DFT results

formula & space group & system & experiment & method & result \\
\hline
zinc-blende Si$_{0.5}$Ge$_{0.5}$ & - & gallium-for-silicon substitution, 6.25% Ga-doped & - & PBEsol & lattice parameter along the a axis 5.565 angstrom; average distance from the impurity site to the 4 nearest atoms 2.434 angstrom; ΔV$_{atom}$/V$_{atom}$ 0.404 % \\
YLuN2 & P4/mmm & - & - & LDA & lattice parameter along the a axis 3.355 angstrom; lattice constant c 4.744 angstrom; calculated density 9.078 g/cm^3; avg. NN distance r$_{NN}$ 2.372 angstrom; shortest interatomic contact 2.372 angstrom \\
ordered RuGe$_{0.5}$Si$_{0.5}$ & P4/mmm, no. 123 & arsenic-for-silicon substitution, 25% As-doped & - & r²SCAN & lattice parameter along the a axis 2.980 angstrom; lattice constant c 5.976 angstrom; average distance from the impurity site to the 8 nearest atoms 2.576 angstrom; ΔV$_{atom}$/V$_{atom}$ 1.810 % \\
Si$_{4}$GeC$_{3}$ & Cm, no. 8 & - & - & PBE & lattice parameter along the a axis 12.39 angstrom; length of lattice vector b 3.218 angstrom; lattice constant c 5.806 angstrom \\
reidite (ZrSiO$_{4}$) & - & - & a = 4.776, c = 10.62 Å (diffraction), density = 5.19 g/cm³ (scheelite type) & PBE & lattice parameter along the a axis 4.772 angstrom; lattice constant c 10.62 angstrom; calculated density 5.035 g/cm^3; avg. NN distance r$_{NN}$ 1.748 angstrom; shortest interatomic contact 1.666 angstrom \\
beta-MoTe$_{2}$ & - & - & a = 6.328, b = 3.475, c = 13.861 Å (1T' monoclinic, single crystal, synchrotron XRD, on the paper's own axes), density = 7.67 g/cm³ (β, monoclinic) & PBE+D3(BJ) & lattice parameter along the a axis 6.335 angstrom; length of lattice vector b 3.470 angstrom; lattice constant c 13.27 angstrom; calculated density 8.018 g/cm^3; avg. NN distance r$_{NN}$ 2.729 angstrom; lattice parameter β (conventional cell) 94.01 degrees \\
In$_{3}$AlAs$_{2}$PSb & Amm2, no. 38 & - & - & r²SCAN & lattice parameter along the a axis 4.297 angstrom; length of lattice vector b 8.565 angstrom; lattice constant c 12.14 angstrom; calculated density 5.009 g/cm^3; avg. NN distance r$_{NN}$ 2.536 angstrom; mean bond length at the P site for 4-fold coordination 2.576 angstrom \\
ZrNi & - & (001)-cut slab, ~8 Å thick & - & PBE & lattice parameter along the a axis 3.302 angstrom; length of lattice vector b 9.988 angstrom; avg. NN distance r$_{NN}$ 2.573 angstrom; height difference Δz between the highest and lowest atoms 5.937 angstrom \\
SnS2 & I41/amd & - & - & PBE & lattice parameter along the a axis 7.460 angstrom; lattice constant c 10.54 angstrom \\
zinc-blende InN & - & - & a = 4.98 Å (cubic, 300 K), density = 6.97 g/cm³ (cubic, X-ray) & PBE & lattice parameter along the a axis 5.049 angstrom; calculated density 6.647 g/cm^3; avg. NN distance r$_{NN}$ 2.186 angstrom; mean bond length at the In site for 4-fold coordination 2.186 angstrom \\
FeB-type MnB & - & - & a = 5.539, b = 2.962, c = 4.127 Å (single crystal, 295 K, single-crystal X-ray diffraction, on the paper's own axes), density = 6.2 g/cm³ (288 K) & PBEsol & lattice parameter along the a axis 5.365 angstrom; length of lattice vector b 2.962 angstrom; lattice constant c 4.073 angstrom; calculated density 6.747 g/cm^3; avg. NN distance r$_{NN}$ 1.969 angstrom; shortest interatomic contact 1.798 angstrom \\
Sn$_{2}$SiGe$_{3}$ & P3m1, no. 156 & antimony-for-tin substitution (next to 3 Ge and 1 Si), sublattice concentration 1/8 & - & r²SCAN & lattice parameter along the a axis 4.220 angstrom; lattice constant c 10.30 angstrom; average distance from the impurity site to the 4 nearest atoms 2.658 angstrom; ΔV$_{atom}$/V$_{atom}$ 0.918 % \\
ordered Mg$_{0.75}$Cd$_{0.25}$S & Pm$\bar{3}$m, no. 221 & - & - & PBE & lattice parameter along the a axis 5.311 angstrom \\
ordered TiSi$_{0.75}$Ge$_{0.25}$ & Fmmm, no. 69 & antimony-for-germanium substitution, sublattice concentration 1/4 & - & PBE & lattice parameter along the a axis 7.298 angstrom; length of lattice vector b 7.593 angstrom; lattice constant c 8.869 angstrom; average distance from the impurity site to the 12 nearest atoms 2.883 angstrom; ΔV$_{atom}$/V$_{atom}$ 2.548 % \\
L10 NiFe & P4/mmm, no. 123 & - & a = 2.533, c = 3.582 Å (tetrataenite, X-ray diffraction); NiFe (tetrataenite, P4/mmm): density = 8.28 g/cm³ & PBEsol & lattice parameter along the a axis 2.467 angstrom; lattice constant c 3.534 angstrom; calculated density 8.841 g/cm^3; avg. NN distance r$_{NN}$ 2.467 angstrom; shortest interatomic contact 2.467 angstrom \\
ZrHf$_{3}$Al$_{2}$N$_{2}$ & P3m1, no. 156 & gallium-for-aluminum substitution (next to 6 Al and 6 Hf), 25% Ga-doped & - & PBEsol & lattice parameter along the a axis 3.179 angstrom; lattice constant c 14.15 angstrom; average distance from the impurity site to the 12 nearest atoms 3.022 angstrom; ΔV$_{atom}$/V$_{atom}$ -0.461 % \\
HfCoNiSi$_{2}$ & I$\bar{4}$m2, no. 119 & iron-for-cobalt substitution, sublattice concentration 1/5 & - & PBEsol & lattice parameter along the a axis 3.684 angstrom; lattice constant c 9.646 angstrom; average distance from the impurity site to the 4 nearest atoms 2.236 angstrom; ΔV$_{atom}$/V$_{atom}$ 0.082 % \\
GdY$_{5}$ & Amm2, no. 38 & scandium-for-gadolinium substitution, 16.7% Sc-doped & - & PBEsol & lattice parameter along the a axis 5.590 angstrom; length of lattice vector b 3.582 angstrom; lattice constant c 18.60 angstrom; average distance from the impurity site to the 12 nearest atoms 3.495 angstrom; ΔV$_{atom}$/V$_{atom}$ -0.630 % \\
Y$_{2}$GeSiO$_{7}$ & Cm, no. 8 & - & - & PBEsol & lattice parameter along the a axis 6.915 angstrom; length of lattice vector b 9.044 angstrom; lattice constant c 4.844 angstrom \\
ordered Hf$_{0.8}$Zr$_{0.2}$N & C2/m, no. 12 & - & - & r²SCAN & lattice parameter along the a axis 10.63 angstrom; length of lattice vector b 3.198 angstrom; lattice constant c 7.847 angstrom \\
InGa$_{3}$Al$_{2}$N$_{6}$ & P3m1, no. 156 & magnesium-for-aluminum substitution (site 2 of 2), sublattice concentration 1/6 & - & PBEsol & lattice parameter along the a axis 3.222 angstrom; lattice constant c 15.82 angstrom; average distance from the impurity site to the 4 nearest atoms 2.075 angstrom; ΔV$_{atom}$/V$_{atom}$ 1.280 % \\
GaAl$_{3}$N$_{2}$P$_{2}$ & Pm, no. 6 & - & - & PBE & lattice parameter along the a axis 5.709 angstrom; length of lattice vector b 3.492 angstrom; lattice constant c 6.102 angstrom \\
Nb$_{2}$CS$_{2}$ & - & nanosheet & - & PBEsol & lattice parameter along the a axis 3.240 angstrom; height difference Δz between the highest and lowest atoms 5.641 angstrom \\
ordered W$_{0.5}$Mo$_{0.5}$Si$_{2}$ & C2/m, no. 12 & - & - & PBEsol & lattice parameter along the a axis 8.444 angstrom; length of lattice vector b 3.195 angstrom; lattice constant c 6.390 angstrom; calculated density 8.160 g/cm^3; avg. NN distance r$_{NN}$ 2.590 angstrom; lattice parameter β (conventional cell) 112.2 degrees \\